Computed values

α-germanium telluride in R3m / DFT-PBE / Voigt–Reuss–Hill shear modulus: 24.05 GPa / Young's modulus (Voigt–Reuss–Hill average): 58.00 GPa / c$_{11}$: 87.27 GPa / c$_{12}$: 17.59 GPa / c$_{13}$: 18.24 GPa; vs measured: shear modulus 20 GPa (resonant ultrasound spectroscopy at room temperature), Young's modulus 50.9 GPa (resonant ultrasound spectroscopy at room temperature)
FePt2Mn in Pmmm, -2% uniaxial strain along [010] / PET-OMat-S (machine-learned potential) / volume: 13.0 Å³ per atom
MnZn$_{3}$ in P4/mmm / MS2 / N(E) within ~0.4 eV of E$_{F}$: 0.377 states/eV per atom / maximum site-projected spin moment: 2.949 μB; vs measured: MnZn3 (α): ordered moment 2.5 μB (for Mn, neutron diffraction)
MgZn$_{2}$O$_{3}$ in Imm2, (001) biaxial strain, ε = +2% / rigid-ion Morse (force field) / volume: 11.9 Å³ per atom
silica in C2, (001) biaxial strain, ε = +2% / DFT (LDA) / volume: 17.0 Å³ per atom; vs measured: unstrained SiO2 (P3221): volume 12.55 Å³/atom (diffraction)
SnCu in R$\bar{3}$m / DFT-PBE / theoretical density: 7.871 g/cm3 / mean nearest-neighbour distance: 2.779 angstrom / length of lattice vector a: 3.324 angstrom / c: 12.06 angstrom / mean distance d$_{avg}$ of the 12 nearest atoms from the Sn site: 3.051 angstrom
rock-salt RbBr in Fm-3m, at 1 GPa / revTPSS / volume: 40.0 Å³ per atom; vs measured: RbBr (Fm-3m) at ambient pressure: volume 40.65 Å³/atom (diffraction)
GeC in P3m1, -3% biaxial strain in the (0001) plane / DFT-r2SCAN / volume: 11.3 Å³ per atom